orthorhombic Cr₃Ir (space group Immm, orthorhombic) / r2SCAN / cell volume per atom: 12.1 Å^3/atom; vs experiment: Cr3Ir (Pm-3n): volume = 12.85 Å³/atom (diffraction)